crystal, space group, case, method, remark, result, expt.
MgS2, Pa-3, -, vdW-DF3-opt2, -, volume per atom 19 A^3/atom, -
RuNb4, R-3m, -, HSE06 hybrid DFT, -, calculated band-gap energy 0.0 eV, -
tetragonal LaVO4, I41/amd, -, SOGGA11-X, -, calculated band-gap energy 6.8 eV, "LaVO4 (monoclinic monazite, P21/c): band gap = 3.5 eV (powder)"
Mg4K2Cs2SbAs3, I4mm, +1.5% biaxial strain in the (001) plane, DFT (PBEsol), without LO-TO splitting, highest Γ-point phonon frequency 296 cm-1, -
MnCaF6, R-3, -, DFT (PBEsol), -, total magnetic moment per atom 0.4 μ_B/atom, -
ZnAuSrSi2, I-4m2, -, HSE06 hybrid DFT, -, lowest zone-centre optic mode frequency (negative when imaginary) 64.99 cm-1, -
Sn2AgCo, P-3m1, -, DFT (PBEsol), -, "direction-averaged resistivity scaling figure of merit (ρ0λ) 10.30 10⁻¹⁶ Ω m²; product of resistivity and electron mean free path in the ab plane 7.816 10⁻¹⁶ Ω m²; out-of-plane (c-axis) ρλ product 28.34 10⁻¹⁶ Ω m²; νH 0.330; speed of sound (longitudinal, polycrystalline) 4.169 km s⁻¹; polycrystalline transverse sound velocity 2.102 km s⁻¹", -
SnNi6V, P4/mmm, -, DFT (PBEsol), -, volume per atom 12 A^3/atom, -
Ag4Se3S, Pm, -, DFT (PBEsol), doubtful: the cell and its end members may not have kept one structure, ΔE_mix vs. C2/m AgSe and C2/m AgS 3.358 meV/atom, -
Cu2Mg2Ca3As4, P-3m1, -, HSE06 hybrid DFT, -, calculated Eg (direct) 1.464 eV; harmonic mean of the directional hole effective masses 0.177 m_0, -
ZnMgO2, C222, on the lattice of CdZnO2, HISS, -, calculated band-gap energy 4.0 eV, Mg0.5Zn0.5O (alloy): band gap = 4.5 eV (film)
BWO, Aea2, at 8 GPa, DFT-LDA, -, calculated band-gap energy 1.7 eV, -
NbTaBaF6, P312, -, DFT (PBEsol), doubtful, harmonic mean of the directional hole effective masses 0.277 m_0, -
Zn3Hg2S4Se, R3m, -, DFT (PBEsol), -, "C44 20.43 GPa; νH 0.342; speed of sound (longitudinal, polycrystalline) 3.992 km s⁻¹; polycrystalline transverse sound velocity 1.954 km s⁻¹; Debye characteristic temperature from elastic data 232.8 K", -
Al2GaIn2Sb5, R3m, at 1 GPa, PET-OMat-S (machine-learned potential), without LO-TO splitting, highest Γ-point phonon frequency 314 cm-1, -
aluminum antimonide, F-43m, -1% biaxial strain in the (111) plane, HSE06 hybrid DFT, -, calculated Eg (direct) 2.257 eV, unstrained AlSb (F-43m): smallest direct gap = 2.3 eV